{"formula": "FeSi-type manganese monosilicide", "xc": "GGA-PBE", "volume per atom [Å^3/atom]": 11.5, "measured": "volume 11.82 Å³/atom (diffraction)"}
{"formula": "BST50 (BaSrTi2O6)", "sg": "Amm2", "xc": "PET-OMat-S (machine-learned potential)", "volume per atom [Å^3/atom]": 12.9}
{"formula": "rock-salt lanthanum phosphide", "xc": "PET-OMAD-S (machine-learned potential)", "volume per atom [Å^3/atom]": 26.9, "measured": "volume 27.34 Å³/atom (diffraction)"}
{"formula": "Tl2Ga2Se3Te", "sg": "P3m1", "case": "uniaxially strained by -2.4% along [11-20]", "xc": "PET-MAD-S 1.6+D3(BJ) (machine-learned potential)", "volume per atom [Å^3/atom]": 28.2}
{"formula": "In2GeSiO7", "sg": "Cm", "xc": "AM05", "volume per atom [Å^3/atom]": 12.5}
{"formula": "LiGaSiO4", "sg": "I212121", "case": "external pressure of 3 GPa", "xc": "PET-MAD-S 1.6 (machine-learned potential)", "volume per atom [Å^3/atom]": 10.3, "measured": "LiGaSiO4 (R3) at ambient pressure: volume 11.64 Å³/atom (diffraction)"}
{"formula": "SnWO5", "sg": "Pm", "xc": "SevenNet-0 (machine-learned potential)", "volume per atom [Å^3/atom]": 14.3}
{"formula": "Rh5B4", "sg": "P63/mmc", "xc": "GGA-PBEsol", "volume per atom [Å^3/atom]": 10.6, "measured": "volume 10.72 Å³/atom (diffraction)"}
{"formula": "WMoS2Se2", "sg": "P3m1", "case": "external pressure of 0.5 GPa", "xc": "PET-MAD-S 1.6+D3(BJ) (machine-learned potential)", "volume per atom [Å^3/atom]": 19.0}
{"formula": "ordered In0.8Ga0.2Sb", "sg": "R3m", "case": "external pressure of 3 GPa", "xc": "PET-OMat-S (machine-learned potential)", "volume per atom [Å^3/atom]": 32.9}
{"formula": "β-hafnium nitride iodide", "xc": "r²SCAN+rVV10", "volume per atom [Å^3/atom]": 20.6}
{"formula": "SrPd2As2", "sg": "P4/nmm", "xc": "SevenNet-l3i5 (machine-learned potential)", "volume per atom [Å^3/atom]": 20.5}
{"formula": "HfNb7N8", "sg": "Pmmm", "xc": "vdW-DF-C09", "volume per atom [Å^3/atom]": 10.7}
{"formula": "lanthanum lutetium oxide (LaLuO3)", "sg": "P3m1", "xc": "RPBE", "volume per atom [Å^3/atom]": 15.3}
{"formula": "InGa5N6", "sg": "Cm", "xc": "SevenNet-l3i5 (machine-learned potential)", "volume per atom [Å^3/atom]": 12.4}
{"formula": "indium nitride (InN)", "sg": "P-6m2", "xc": "GGA-PBEsol", "volume per atom [Å^3/atom]": 13.0, "measured": "InN (P63mc): volume 15.39 Å³/atom (diffraction)"}
{"formula": "Ca3MnSi2O8", "sg": "C2/c", "xc": "PBE+U", "volume per atom [Å^3/atom]": 12.7}
{"formula": "AgGa3", "sg": "P63/mmc", "xc": "GGA-PBEsol", "volume per atom [Å^3/atom]": 17.6}
{"formula": "lithium iridate (Li2IrO3)", "sg": "C2/m", "case": "uniaxially strained by +3% along [001]", "xc": "SevenNet-0 (machine-learned potential)", "volume per atom [Å^3/atom]": 13.5}
{"formula": "Ti2GaC MAX phase", "sg": "P63/mmc", "xc": "GGA-PBE", "volume per atom [Å^3/atom]": 13.8}
{"formula": "stannite-type copper manganese tin sulfide", "case": "+3% isotropic strain within the (110) plane", "xc": "MACE-MPA-0 (machine-learned potential)", "volume per atom [Å^3/atom]": 21.3}
{"formula": "ordered W0.5Mo0.5Co3", "sg": "P-6m2", "case": "uniaxially strained by +2% along [0001]", "xc": "PET-OMat-S (machine-learned potential)", "volume per atom [Å^3/atom]": 11.6}
{"formula": "SnZrSe4", "sg": "I-4", "case": "+3% isotropic strain within the (001) plane", "xc": "r2SCAN meta-GGA", "volume per atom [Å^3/atom]": 33.8}
{"formula": "NdNiO3", "sg": "Pnma", "xc": "PBE+U", "volume per atom [Å^3/atom]": 11.6, "measured": "volume 11.03 Å³/atom (diffraction)"}
{"formula": "Sn4C3Ge", "sg": "P-4m2", "xc": "PET-OMAD-S (machine-learned potential)", "volume per atom [Å^3/atom]": 18.6}
{"formula": "Bi2WO6", "sg": "Aea2", "xc": "GGA-PBEsol", "volume per atom [Å^3/atom]": 13.8, "measured": "Bi2WO6 (Pca21): volume 13.53 Å³/atom (296 K, diffraction)"}
{"formula": "δ-niobium nitride", "xc": "GGA-PBE", "volume per atom [Å^3/atom]": 10.9, "measured": "volume 10.57 Å³/atom (diffraction)"}
{"formula": "Bi2S3", "sg": "R-3", "xc": "r2SCAN meta-GGA", "volume per atom [Å^3/atom]": 29.4, "measured": "Bi2S3 (Pnma): volume 25.36 Å³/atom (diffraction)"}
{"formula": "NbW2Mo2Si10", "sg": "Fmmm", "xc": "GGA-PBEsol", "volume per atom [Å^3/atom]": 13.5}
{"formula": "B2 MnPd", "sg": "Pm-3m", "xc": "MACE-MPA-0 (machine-learned potential)", "remark": "not the ground state", "volume per atom [Å^3/atom]": 15.2, "measured": "volume 15.63 Å³/atom (diffraction)"}
{"formula": "RhCo", "sg": "P-3m1", "case": "+0.5% uniaxial strain along [11-20]", "xc": "GGA-PBE", "volume per atom [Å^3/atom]": 12.8}
{"formula": "Fe7Pt", "sg": "Im-3m", "xc": "EAM (force field)", "volume per atom [Å^3/atom]": 11.5}